Simulation summary

According to r2SCAN+rVV10, rhombohedral graphite (carbon) (R-3m) (remark: doubtful: the k-mesh, or the interpolation on it, may be too coarse) has a lattice constant c of 9.974 Å. When it is measured, a = 2.461, c = 10.064 Å (graphite β, rhombohedral, 298 K).

At the r2SCAN meta-GGA level, Y_Nb (7-fold site) in Nb5Te4 (I4/m) (substitution level 1/15) (remark: doubtful: the cells may differ in a second way, such as a distortion that only some of them made, so their differences needn't come from the stated change) shows a lattice constant c of 4.116 Å, an average bond length at the dopant site (7 nearest neighbors) of 3.062 Å and a ΔV/V (per-atom volumes) of 10.47 %.

According to r2SCAN meta-GGA, CaGa4 (I4/mmm) (remark: doubtful: two programs disagree under PBEsol) has a lattice constant c of 10.65 Å. In the lab, it shows a = 4.365, c = 10.65 Å (BaAl4 type).

At the r2SCAN meta-GGA level, chromium mononitride (I4/m) (remark: doubtful) shows a lattice constant c of 3.105 Å.

At the r2SCAN meta-GGA level, Sn_Te in silver aluminium telluride (I-42d) (substitution level 1/16) shows a lattice constant c of 12.08 Å, an average bond length at the dopant site (4 nearest neighbors) of 2.675 Å and a ΔV/V (per-atom volumes) of -0.572 %.

At the r2SCAN meta-GGA level, Mg_Bi in BaAu2Bi4 (P42/mnm) (12.5% Mg doping) shows a lattice constant c of 4.670 Å, an average bond length at the dopant site (4 nearest neighbors) of 2.901 Å and a ΔV/V (per-atom volumes) of -2.463 %.

According to r2SCAN meta-GGA, YbCu2 (P63/mmc) has a lattice constant c of 8.415 Å.

At the r2SCAN+D3(BJ) level, P substituting for O in O1-NiO2 (P-3m1) (1 in 18) (remark: doubtful) shows a lattice constant c of 4.256 Å and a ΔV/V (per-atom volumes) of -0.640 %.

At the HSE06+D3 level, β-arsenic(III) telluride (remark: doubtful: two programs disagree under rVV10) shows a lattice constant c of 29.34 Å and a mean interlayer d-spacing of 9.780 Å. In experiments on it, a = 4.047, c = 29.492 Å (300 K, powder diffraction).

According to r2SCAN meta-GGA, Sb_Ti in delta′-dititanium nitride (substitution level 1/20) has a lattice constant c of 8.918 Å, an average bond length at the dopant site (3 nearest neighbors) of 2.591 Å and a ΔV/V (per-atom volumes) of 2.675 %.

According to r2SCAN meta-GGA, Cd_Mg in MgSc3Ir2 (P4/mmm) (substitution level 1/4) (remark: doubtful) has a lattice constant c of 11.61 Å.

According to r2SCAN meta-GGA, Na_Al in chalcopyrite silver aluminum disulfide (I-42d) (25% Na doping) has a lattice constant c of 11.03 Å, an average bond length at the dopant site (4 nearest neighbors) of 2.653 Å and a ΔV/V (per-atom volumes) of 4.569 %.

At the HSE06+D3 level, Se_Sn in 4H-tin(IV) sulfide (P63mc) (5.56% Se doping) (remark: doubtful: two programs disagree under rVV10) shows a lattice constant c of 12.17 Å.

At the r2SCAN meta-GGA level, P_C (site 2 of 4) in Zr6NbMoC8 (C2/m) (substitution level 1/24) (remark: doubtful: the cells may differ in a second way, such as a distortion that only some of them made, so their differences needn't come from the stated change) shows a lattice constant c of 21.61 Å and a ΔV/V (per-atom volumes) of 2.046 %.

According to r2SCAN meta-GGA, Cl_I in RbH2SeI (Pmma) (12.5% Cl doping) (remark: doubtful) has a lattice constant c of 6.343 Å and an average bond length at the dopant site (2 nearest neighbors) of 2.447 Å.

According to r2SCAN meta-GGA, Se substituting for As (site 3 of 3) in In4Ga4As3Sb5 (Pmm2) (1 in 6) (remark: doubtful) has a lattice constant c of 24.68 Å.

According to r2SCAN meta-GGA, I substituting for Te in Ga2S2Te (I41md) (1 in 6) has a lattice constant c of 10.12 Å, an average bond length at the dopant site (2 nearest neighbors) of 2.667 Å and a ΔV/V (per-atom volumes) of 1.767 %.

At the r2SCAN+rVV10 level, Ta_Nb (next to 6 S) in Nb2Pt3S6Se4 (P3m1) (substitution level 1/6) (remark: doubtful) shows a lattice constant c of 28.34 Å.

At the HSE06 hybrid DFT level, Co_Ag in AgNCO (R-3) (8.33% Co doping) shows a lattice constant c of 5.713 Å, an average bond length at the dopant site (2 nearest neighbors) of 1.983 Å and a ΔV/V (per-atom volumes) of -2.345 %.

According to r2SCAN meta-GGA, Sb_Ti in Ti4O5 (I4/m) (substitution level 1/16) has a lattice constant c of 4.094 Å, an average bond length at the dopant site (6 nearest neighbors) of 2.573 Å and a ΔV/V (per-atom volumes) of 6.225 %.

At the r2SCAN meta-GGA level, Li2CuAgO4 (Pmm2) (remark: doubtful) shows a lattice constant c of 5.746 Å.

According to DFT (PBEsol), Ag3Au3Sn4Sb4 (P-1) (remark: doubtful) has a lattice constant c of 8.311 Å.

According to r2SCAN meta-GGA, Mo_V in Ti2V2GeSi (P4mm) (substitution level 1/8) has a lattice constant c of 6.996 Å, an average bond length at the dopant site (8 nearest neighbors) of 2.570 Å and a ΔV/V (per-atom volumes) of 0.673 %.

At the DFT (PBEsol) level, RbMnP (P4/nmm) shows a lattice constant c of 11.21 Å. Measurements on it find c = 7.955 Å (powder, 12.5 K, neutron diffraction).

At the r2SCAN+D3(BJ) level, Sn2S2TeSe (Pmc21) (remark: doubtful: two programs disagree under rev-vdW-DF2) shows a lattice constant c of 12.66 Å.

At the HSE06 hybrid DFT level, F substituting for O (3-fold site) in SrMgS2O8 (R-3) (1 in 24) shows a lattice constant c of 21.62 Å, a ⟨d_NN⟩ at the dopant site of 1.929 Å and a ΔV/V (per-atom volumes) of 3.188 %.

At the r2SCAN meta-GGA level, ScZrS (P4/nmm) (remark: doubtful) shows a lattice constant c of 9.194 Å.

At the DFT (PBEsol) level, MnPd (P4/mmm) (remark: not the ground state; doubtful) shows a lattice constant c of 3.365 Å. Experiment gives it a = 2.877, c = 3.585 Å (diffraction).

At the r2SCAN+D3(BJ) level, Te_S in β-gallium monosulfide (P63/mmc) (substitution level 1/16) (remark: doubtful) shows a lattice constant c of 15.74 Å and a ΔV/V (per-atom volumes) of 3.183 %.

According to r2SCAN meta-GGA, H substituting for O (next to 1 Sn and 2 Ti) in Sn2TiO4 (P42/mbc) (1 in 16) has a lattice constant c of 5.929 Å, an average bond length at the dopant site (3 nearest neighbors) of 2.158 Å and a ΔV/V (per-atom volumes) of 0.246 %.

At the r2SCAN meta-GGA level, Pb_Ag in KNa2Ag3P2 (R-3m) (substitution level 1/12) shows a lattice constant c of 19.79 Å, an average bond length at the dopant site (2 nearest neighbors) of 2.792 Å and a ΔV/V (per-atom volumes) of 2.830 %.

According to r2SCAN+rVV10, TcCl3 (R-3m) (remark: doubtful) has a lattice constant c of 20.32 Å. Measurements on it find a = 10.104, c = 20.12 Å (140 K, diffraction).